Computed values

crystal & space group & system & theory & V/N [Å^3/atom] & experiment \\
\hline
delta-TiH₂ & Fm-3m & +1.2% axial strain in the [111] direction & GGA-PBEsol & 7.0 & unstrained TiH2 (Fm-3m): volume 7.42 Å³/atom (diffraction) \\